TaHfC₂ (No. 123) | DFT (r2SCAN) | near-Fermi-level density of states (DOS, window half-width ≈ 0.2 eV): 0.250 states/eV per atom | average vF: 8.594 10⁵ m/s | Hill shear modulus: 219.5 GPa | isotropic Young's modulus in the Voigt–Reuss–Hill (VRH) scheme: 528.4 GPa | stiffness matrix element C11: 578.0 GPa | stiffness matrix element C12: 182.3 GPa [observed: TaHfC2 (alloy, Fm-3m): Young's modulus = 523.8 GPa]
HgZn4S3Se2 (Cm) | Stillinger-Weber (force field) | average volume per atom: 22 Å3/atom
monoclinic rubidium tantalate, +1.2% strain applied along the [010] axis | DFT (PBEsol) | elastic strain energy: 0.889 meV per atom | uniaxial stress (tension positive): 1.532 GPa
ZrHfCo₄Si₄ (No. 65) | DFT (LDA) | near-Fermi-level density of states (DOS, window half-width ≈ 0.2 eV): 0.514 states/eV per atom
SnCuAg₂ (No. 25), +1% strain applied along the [001] axis | DFT (PBE) | near-Fermi-level density of states (DOS, window half-width ≈ 0.2 eV): 0.277 states/eV per atom
HgCd₄Mg₃Te₈ (No. 6) | DFT (LDA) | effective mass of electrons: 0.08 m_e
L12 Pt₃Fe (No. 221) | optB88-vdW (remark: not the ground state) | magnetic moment per atom: 1.0 Bohr magnetons per atom [observed: Pt3Fe (disordered fcc, Fm-3m): saturation moment per atom = 1 μB (disordered by cold working, low temperature)]
Sn3Ge3Si6N16 (P1) | PET-OMat-S+D3(BJ) (machine-learned potential) | enthalpy of formation: -0.6 eV per atom
MoWS₂Te₂ (No. 187), (101̄0) in-plane biaxial strain of +1% | rev-vdW-DF2 | elastic strain energy: 0.948 meV per atom | average of the two in-plane principal stresses (tension taken as positive): 0.971 GPa
In₂Sc₃N₅ (No. 166), (0001) in-plane biaxial strain of -0.8% | DFT (PBEsol) | calculated electronic band gap: 0.5 eV
C54 TiSi2 (Fddd), at 12 GPa | DFT (PBEsol) | near-Fermi-level density of states (DOS, window half-width ≈ 0.2 eV): 0.345 states/eV per atom
NbOTe (No. 65) | DFT (PBE) | near-Fermi-level density of states (DOS, window half-width ≈ 0.2 eV): 0.712 states/eV per atom
ZnNi₂Ti (No. 225) | rev-vdW-DF2 | near-Fermi-level density of states (DOS, window half-width ≈ 0.2 eV): 0.784 states/eV per atom | average vF: 3.433 10⁵ m/s
WSb (P63/mmc) | DFT (PBEsol) (remark: doubtful) | average volume per atom: 21 Å3/atom
Ge₂SiN₄ (No. 122), under biaxial strain of +2% in the (001) plane, other dimensions fixed | DFT (PBEsol) (remark: doubtful) | hole conductivity effective mass (directional harmonic mean): 1.484 m_e
NaLuHf2O6 (Pmm2) | DFT (PBEsol) | average volume per atom: 13 Å3/atom